Simulation summary

Crystal  Symmetry  System  Method  Remark  top zone-centre optical mode [1/cm]  experiment
Ge2Si  C2/m  +1% biaxial strain in the (001) plane  PET-MAD-S 1.6 (machine-learned potential)  without LO-TO splitting  447  -
BaPbHf2O6  Pmm2  -  SevenNet-l3i5 (machine-learned potential)  without LO-TO splitting  687  -
Sr2TiSnO6  I4/m  -  DFT-PBEsol  without LO-TO splitting  785  -
Cu3Au-type Ag3Au  -  -  PET-OMat-S (machine-learned potential)  without LO-TO splitting  152  -
Na4Br3Cl  Pm-3m  -  DFT-PBEsol  without LO-TO splitting  165  -
Al2AsSb  P4/mmm  -  DFT (LDA)  without LO-TO splitting  273  -
Mg3Sb2  P-3m1  -  DFT (LDA)  without LO-TO splitting  251  -
MoSSe  P-6m2  -  DFT (LDA)  without LO-TO splitting  461  MoSSe (Janus 2H-type monolayer, P3m1): highest zone-centre phonon = 444 cm⁻¹ (monolayer, 10 K, Raman)
rocksalt lithium chloride  -  +1.6% uniaxial strain along [001], other dimensions held  DFT-PBEsol  without LO-TO splitting  212  LiCl (Fm-3m): highest zone-centre phonon = 201 cm⁻¹ (film, far-infrared transmission)
h-magnesium oxide  P63/mmc  at 4 GPa  DFT-PBEsol  without LO-TO splitting  553  MgO (rocksalt, Fm-3m) at ambient pressure: highest zone-centre phonon = 396 cm⁻¹ (single crystal, 300 K, infrared spectroscopic ellipsometry)
Ti3NbSi8  Amm2  -  SevenNet-0 (machine-learned potential)  without LO-TO splitting  369  -
Ge2SSe  -  freestanding sheet, +2% uniaxial strain in its plane, at right angles to a shortest lattice vector, other dimensions held  DFT-PBEsol  without LO-TO splitting  311  -
LaH3  Fm-3m  +0.5% uniaxial strain along [110]  revPBE  without LO-TO splitting  937  -
hexagonal chromium disilicide  -  -  DFT-PBEsol  without LO-TO splitting  483  highest zone-centre phonon = 456 cm⁻¹ (single crystal, 295 K, circularly polarised Raman)
Zr4GeBi7  Pm  -  PET-MAD-S 1.6 (machine-learned potential)  without LO-TO splitting  191  -
LiCdPtSn  F-43m  -  DFT-PBEsol  without LO-TO splitting  301  -
NaMn2InSe4  I-42m  -  SevenNet-l3i5 (machine-learned potential)  without LO-TO splitting  191  -
In3GaSb4  R3m  -  DFT-r2SCAN  without LO-TO splitting  207  -
InAlN2  P3m1  -  DFT-PBE  without LO-TO splitting  691  -
VWCN  P3m1  -  DFT-PBEsol  without LO-TO splitting  730  -
AlBN2  R3m  +1% biaxial strain in the (0001) plane, other dimensions held  PET-MAD-S 1.6 (machine-learned potential)  without LO-TO splitting  1039  -
anti-CdI2-type tantalum hemicarbide  -  -  SevenNet-0 (machine-learned potential)  without LO-TO splitting  557  -
In2PAs  P-4m2  -  PBEsol+D3  without LO-TO splitting  307  -
Li2RhGaO4  P-3m1  -  MACE-MPA-0 (machine-learned potential)  without LO-TO splitting  818  -